formula	space group	functional	average volume per atom [Å³/atom]	expt.
Au4P2Sr3	C2/m	r2SCAN meta-GGA	24	-
Al3AuIr2Zr3	P-62m	r2SCAN meta-GGA	18	-
BiCs2HHg	P21/m	r2SCAN+rVV10	39	-
CuMnS2	I-42d	r2SCAN meta-GGA	19	-
As2CaI8	P-1	r2SCAN+rVV10	39	-
Ca2CuMg2	Cmc21	r2SCAN meta-GGA	26	-
CoLaSc2	P4/mmm	r2SCAN meta-GGA	23	-
FeTa2V	P4/mmm	r2SCAN meta-GGA	15	-
TiTa5Ir2	P-4m2	r2SCAN meta-GGA	17	-
BiRhRuO6	P42nm	r2SCAN meta-GGA	12	-
La2AgZn5	Cmcm	r2SCAN meta-GGA	21	-
SrAu2ZnAl	I-4m2	r2SCAN meta-GGA	21	-
AuLaSiZn2	Imm2	r2SCAN meta-GGA	19	-
C12H12Cl4N2O2U	P-1	r2SCAN+rVV10	12	volume 12.92 Å³/atom (298 K, diffraction)
KCeO2	R-3m	r2SCAN+U	18	-
Dy4N2Te3	P21/c	r2SCAN+rVV10	26	-